DFT results

| compound | symmetry | system | method | calculated bandgap energy [eV] | experiment |
|---|---|---|---|---|---|
| Ba6Al4(B6O13)(B6O14)(BO3)2 | P-1, #2 | r2SCAN-optimized structure | DD-r²SCANH with spin-orbit coupling | 8.36 | - |
| K3Nb2AsSe11 | Cc, #9 | geometry from r2SCAN plus rVV10 nonlocal correlation | G0W0@r²SCAN, plus r²SCAN's shift by spin-orbit coupling | 2.23 | - |
| chalcopyrite lithium indium telluride | I-42d, #122 | geometry from r2SCAN plus rVV10 nonlocal correlation | an optimally tuned hybrid with spin-orbit coupling | 2.52 | band gap 1.5 eV (tetragonal, direct) |
| alpha-zinc phosphide | - | - | rev-vdW-DF2 | 0.27 | band gap 1.5 eV (tetragonal, direct) |
| zinc-blende ZnS | F-43m | - | revTPSS | 2.19 | band gap 3.6 eV (sphalerite) |
| perovskite lanthanum rhodate | - | - | SCAN | 1.05 | band gap 1.6 eV (perovskite, approximate value) |
| Na3Sn2ClF6 | R-3c | on the r2SCAN structure | HISS | 4.62 | band gap 3.88 eV (UV-vis-NIR diffuse reflectance) |
| defect chalcopyrite mercury thiogallate | - | r2SCAN-optimized structure | DD-RSH-CAM with spin-orbit coupling | 3.12 | band gap 2.84 eV |
| strontium lithium nitridoaluminate (LiSrAl3N4) | P-1, #2 | - | SCAN | 3.43 | band gap 4.7 eV |
| beta-lithium gallium oxide | - | r2SCAN-optimized structure | CAM-B3LYP | 8.25 | band gap 5.6 eV (powder, optical band gap) |
| ZnB12O14(OH)10 | P21/c | - | r²SCANh | 7.52 | - |
| BaZnP2O7 | P-1 | - | r²SCANh | 6.26 | - |
| orthorhombic tantalum(V) nitride | - | - | optB88-vdW | 1.25 | - |
| AgAsSe2 | R-3m, #166 | r2SCAN-optimized structure | PBE0 | 0.88 | AgAsSe2 (rocksalt (B1), Fm-3m): band gap 0.9 eV |
| mixed-valence perovskite CsAuI3 | - | - | HSE06 | 1.42 | band gap 1.06 eV (powder, optical absorption edge) |
| 1T-ferrous iodide | - | - | HSE06 | 2.94 | - |